## TaNb₂AsO₁₀ in Pm
PBE results
theoretical lowest direct band-gap energy E_dir: 2.042 eV

## HfSSe in P3m1
GW (G₀W₀@PBE) results
theoretical lowest direct band-gap energy E_dir: 2.437 eV

## GeSc₂SeTe₃ in Imm2
PBEsol results
remark: doubtful: the gap is so narrow that the bands may be crossed or inverted
theoretical lowest direct band-gap energy E_dir: 0.128 eV

## zirconium orthogermanate (ZrGeO₄) in P4̄m2
GW (G₀W₀@PBEsol) results
theoretical lowest direct band-gap energy E_dir: 2.300 eV

## lithium niobite (LiNbO₂), at 4.5 GPa
GW (G₀W₀@PBE) results
theoretical lowest direct band-gap energy E_dir: 2.477 eV

## ScBi₂AlO₆ (scandium bismuth aluminum oxide) in R3, +3% biaxial strain in the (0001) plane
GW (G₀W₀@PBE) results
theoretical lowest direct band-gap energy E_dir: 3.974 eV

## In₃GaAl₂P₆ (indium gallium aluminum phosphide) in P3m1, +2.25% shear strain between [11-20] and [0001]
HSE06@PBE results
theoretical lowest direct band-gap energy E_dir: 1.606 eV

## La2O2Se in P-3m1, -2% biaxial strain in the (0001) plane
PBE results
theoretical lowest direct band-gap energy E_dir: 2.390 eV

## c-boron monophosphide
HSEsol results
theoretical lowest direct band-gap energy E_dir: 4.351 eV
observed: BP (F-43m): smallest direct gap 4.25 eV (film, photo- and electroreflectance)

## wurtzite Si₀.₅Ge₀.₅ in P6₃mc
PBEsol results
theoretical lowest direct band-gap energy E_dir: 0.405 eV

## platinum disulphide (PtS₂), 2D slab
PBE results
theoretical lowest direct band-gap energy E_dir: 1.868 eV

## HfSn₃O₈ (hafnium tin oxide) in Pmmm, +1.5% biaxial strain in the (010) plane
HSE06@PBE results
theoretical lowest direct band-gap energy E_dir: 3.118 eV

## Cu₂InScO₄ (copper indium scandium oxide) in P2/m, on the lattice of Cu2InAlO4
r2SCAN results
theoretical lowest direct band-gap energy E_dir: 2.061 eV

## BaAlSiH in P3m1
GW (G₀W₀@PBE) results
theoretical lowest direct band-gap energy E_dir: 1.649 eV

## hexagonal lanthanum sesquioxide, +1% biaxial strain in the (0001) plane
PBE results
theoretical lowest direct band-gap energy E_dir: 3.980 eV
observed: La2O3 (C-form, Ia-3): optical gap 5.6 eV (film, onset of strong absorption, UV absorption edge)

## Hg₂ZnTe₃ (mercury zinc telluride) in C2, -2% biaxial strain in the (100) plane
revPBE results
theoretical lowest direct band-gap energy E_dir: 0.723 eV

## beta-GaAlO₃, -1.2% biaxial strain in the (010) plane
HSE06@PBE results
theoretical lowest direct band-gap energy E_dir: 4.964 eV
observed: GaAlO3 (alloy, R-3c): band gap 6.45 eV (film, XPS energy-loss onset)

## ordered Sn₀.₂₅Ge₀.₇₅S in Pm, -0.5% uniaxial strain along [100]
PBEsol results
remark: doubtful: the gap is so narrow that the bands may be crossed or inverted
theoretical lowest direct band-gap energy E_dir: 0.126 eV
observed: Sn0.25Ge0.75S (Pnma): smallest direct gap 1.43 eV (nanostructure, diffuse reflectance)

## Rb₂CdSeSO₆ in R3̄m
HSE06 results
theoretical lowest direct band-gap energy E_dir: 5.133 eV

## tungstia (WO₃) in Cmcm
revPBE results
theoretical lowest direct band-gap energy E_dir: 1.501 eV
observed: WO3 (P21/c): smallest direct gap 3.5 eV (direct optical gap, photoelectrochemical)

## HgZnSe2 in P3m1, on the lattice of HgZnS2
r2SCANh results
theoretical lowest direct band-gap energy E_dir: 1.212 eV

## SnZnS2 in P-6m2
PBE0@PBE results
theoretical lowest direct band-gap energy E_dir: 2.901 eV

## berthierite (FeSb2S4) in Pnma, -2.4% biaxial strain in the (001) plane
PBE0 results
theoretical lowest direct band-gap energy E_dir: 2.890 eV

## Mn₂ZrTiO₆ (manganese zirconium titanium oxide) in R3, -1.5% biaxial strain in the (0001) plane
revPBE results
theoretical lowest direct band-gap energy E_dir: 1.178 eV

## Li₂TaNbO₆ (lithium tantalum niobium oxide) in R3, +1.6% biaxial strain in the (0001) plane, other dimensions held
PBEsol0 results
theoretical lowest direct band-gap energy E_dir: 5.662 eV

## SiO2 in P6222, +3% biaxial strain in the (0001) plane, other dimensions held
HSE06@PBE results
theoretical lowest direct band-gap energy E_dir: 7.431 eV
observed: unstrained SiO2 (P42/mnm): optical gap 8.75 eV (single crystal, 290 K, optical absorption threshold)

## ordered In₀.₇₅Ga₀.₂₅P in P4̄3m
HSE06@PBE results
theoretical lowest direct band-gap energy E_dir: 1.606 eV
observed: In0.75Ga0.25P (P63mc): band gap 1.6 eV (nanostructure, 10 K, photoluminescence assigned to band-to-band emission)

## aluminum orthotantalate (AlTaO₄) in P4̄m2
HSE06 results
theoretical lowest direct band-gap energy E_dir: 4.675 eV

## vacancy-ordered double perovskite Rb2TiCl6 in Fm-3m
GW (G₀W₀@PBE) results
theoretical lowest direct band-gap energy E_dir: 4.951 eV

## Li2TaPO6 in R-3
LDA results
theoretical lowest direct band-gap energy E_dir: 3.829 eV

## rock-salt BaTe in Fm-3m
PBEsol0 results
theoretical lowest direct band-gap energy E_dir: 3.191 eV

## ordered Sn₀.₅Ge₀.₅O₂ in Pnc2
PBE0@PBE results
theoretical lowest direct band-gap energy E_dir: 3.963 eV